Simulation summary

[GGA-PBEsol] hexagonal Cu1 O1 (P6₃mc): V/N = 11.0 Å³/atom [experiment: Cu1 O1 (C2/c): volume = 10.13 Å³/atom (diffraction)]
[GGA-PBE] trigonal Ge2 Si3 Sn1 (P3m1), +1% uniaxial deformation along [11̄00]: V/N = 23.9 Å³/atom